DFT results

* Na2HgSiSe4 (I-42m): r²SCAN+rVV10 formation energy -0.79 eV/atom
* Mg8Hg16Cd7SnS32 (I-42m): HSEsol volume 24.4 Å³/atom
* TlGa15Mo8O48 (Fmm2): r²SCAN net magnetic moment 0.00 μB/atom
* Y3BiTe2(103) surface (Immm): r²SCAN surface energy 0.43 J/m2
* half-Heusler ZrPtSn(100) surface: r²SCAN surface energy 1.94 J/m2
* Li2HgSnSe4 (I-42m): r²SCAN+rVV10 shear modulus 14 GPa, Young's modulus 37 GPa
* Hf6CN5 (C2/m): r²SCAN volume 11.8 Å³/atom
* SrSbF5 (Pbcm): a fit to the RPA's screening (on r²SCAN's bands) inverse range of the screening 1.39 Å⁻¹
* Sc4GeS2(130) surface (Cmcm): RPBE adsorption energy of N by RPBE -1.95 eV
* antiperovskite Co3InN: r²SCAN surface energy of the lowest termination of the easiest face 0.94 J/m², work function of the lowest termination of the easiest face 4.29 eV
* Y16Mo15O48Se (P-1): r²SCAN+U density 6.19 g/cm³, energy above competing phases 70 meV/atom
* Ba3Ru2O9 (R-3m): r²SCAN bulk modulus 105 GPa
* Lu6TaBi2 (P-62m): r²SCAN net magnetic moment 0.00 μB/atom
* In2TeSe2 (Cc): HSE06 calculated band gap 0.96 eV
* LaMg2Cu9 (P6_3/mmc): r²SCAN volume 14.7 Å³/atom
* Au2(SeO3)2(SeO4) (Cmc2_1): r²SCAN+rVV10 shear modulus 21 GPa, Young's modulus 53 GPa
* Rh5Si3 (Pbam): r²SCAN formation energy -0.77 eV/atom
* AgAlTe2 (silver aluminum ditelluride) (I-42d), v_Ag^{×} center, Ag-rich: r²SCAN+rVV10 formation energy 0.58 eV
* Sc3Ni4Ge4 (Immm): r²SCAN elongation of the equilibrium shape 1.02, flatness of the equilibrium shape 1.055, share of the equilibrium shape on its main form of face 52 %, mean surface energy of the equilibrium shape 1.56 J/m², formation energy of a 5 nm particle -0.577 eV per atom, sphericity of the equilibrium shape 0.93
* Er3Cu3Sb4(110) surface (I-43d): r²SCAN+rVV10 surface energy 1.32 J/m2
* Gd6Ni12Ga4H (Im-3m): r²SCAN density 9.21 g/cm³, cohesive energy 4.58 eV/atom, states at Fermi level 0.526 per eV per atom
* double perovskite Ba2MgWO6 (Fm-3m): HSE06 bulk modulus in HSE06 133 GPa, shear modulus in HSE06 80 GPa, Young's modulus in HSE06 199 GPa; vs lab value: bulk modulus 137 GPa (powder, high-pressure equation of state)
* MnV2O5 (Cmcm): r²SCAN+U shear modulus 65 GPa, Young's modulus 173 GPa
* triclinic bismuth orthotantalate, Li_i center: the study of a defect (r²SCAN, against HSE06's band edges) defect's formation energy in mid-gap, under the growth that favours it 0.64 eV, interstitial's formation energy in mid-gap, from its element -1.89 eV
* Mn3FeCo4 (P4/mmm): r²SCAN+rVV10 net magnetic moment 2.14 μB/atom
* MoBe(150) surface (Cmcm): r²SCAN surface energy 3.50 J/m2
* La4Te2I3 (P-3m1): optB86b-vdW formation energy -1.43 eV/atom
* Rb2Bi3 (Immm): r²SCAN volume 42.2 Å³/atom
* PtAsS(100) surface (Pbcn): HSE06, as a correction to r²SCAN+rVV10 ionisation energy by HSE06 6.17 eV, electron affinity by HSE06 4.11 eV
* CaHf(BO3)2 (R-3): r²SCAN density 4.98 g/cm³, energy above competing phases -4 meV/atom, cohesive energy 6.97 eV/atom
* Sr2YSbO6 (P2_1/c): r²SCAN net magnetic moment 0.00 μB/atom
* CdI2-type stannic selenide: DD-RSH-CAM with spin-orbit coupling calculated excess of the least direct gap over the band gap by DD-RSH-CAM 0.63 eV